{"formula": "vanadium", "sg": "Im-3m", "xc": "DFT (r2SCAN)", "volume [Å³ per atom]": 13, "lab value": "volume 13.88 Å³/atom (diffraction)"}